rev-vdW-DF2 gives Lu2SbSe2I5 (space group Pm) a net spin moment of 0.00 μB per atom.
r2SCAN+rVV10 gives InIr2NbS6 (space group R3) a net spin moment of 0.00 μB per atom.
optB86b-vdW predicts that Li2ErBiTe4 (space group R-3m) (remark: 4f moments left out) has a net spin moment of 0.00 μB per atom.
DFT (r2SCAN) predicts that Mn2Al3Si2 (space group I4/mmm) has a net spin moment of 0.00 μB per atom.
r2SCAN+U gives CuMn2F6 (space group P-1) a net spin moment of 0.44 μB per atom.
DFT (r2SCAN) gives NdMg5As4 (space group P-3m1) (remark: 4f moments left out) a net spin moment of 0.00 μB per atom.
r2SCAN+rVV10 gives hafnium selenite (Hf(SeO3)2) (space group C2/m) a net spin moment of 0.00 μB per atom.
DFT-PBE predicts that HoBi2O4Br (space group P4/mmm) (remark: 4f moments left out) has a net spin moment of 0.00 μB per atom.
r2SCAN+U+rVV10 predicts that PbMn2O4 (space group P21/m) has a net spin moment of 0.00 μB per atom.
DFT (r2SCAN) predicts that elpasolite Cs2KInF6 (space group Fm-3m) has a net spin moment of 0.00 μB per atom.
DFT-PBE predicts that KCuTiS3 (space group Cmcm) has a net spin moment of 0.00 μB per atom.
DFT-PBE gives HgAl2O4 (space group I-4) a net spin moment of 0.00 μB per atom.
hybrid DFT (HSE06) gives κ-alumina a net spin moment of 0.00 μB per atom.
r2SCAN+rVV10 gives Rb2AgCoCl6 (space group Fm-3m) (remark: the magnetic order is undecided) a net spin moment of 0.00 μB per atom.
r2SCAN+U predicts that CoMnFeO4 (space group P4122) has a net spin moment of 0.29 μB per atom.
r2SCAN+rVV10 gives Rb2Pt3Se4 (space group Fmmm) a net spin moment of 0.00 μB per atom.
DFT (r2SCAN) gives Li5MnN4 (space group P-4m2) a net spin moment of 0.00 μB per atom.
r2SCAN+D4 gives vanadium monosulfide (VS) (space group Cmcm) a net spin moment of 0.00 μB per atom.
DFT (r2SCAN) predicts that ScCrS2 (space group P-3m1) has a net spin moment of 0.00 μB per atom.
DFT (r2SCAN) predicts that LaCu2Ag3H2 (space group Cmmm) has a net spin moment of 0.00 μB per atom.
DFT (r2SCAN) predicts that K3Au5 (space group P63/mmc) has a net spin moment of 0.00 μB per atom.
DFT (r2SCAN) gives C15 GdPt2 a net spin moment of 2.38 μB per atom. In the lab, it shows a net moment of 2.33 μB/atom (roughly, by magnetic measurements).
DFT-PBE predicts that KBaSb (space group Pnma) has a net spin moment of 0.00 μB per atom.
DFT-PBE predicts that Cs2SrSn4 (space group I4/mcm) has a net spin moment of 0.00 μB per atom.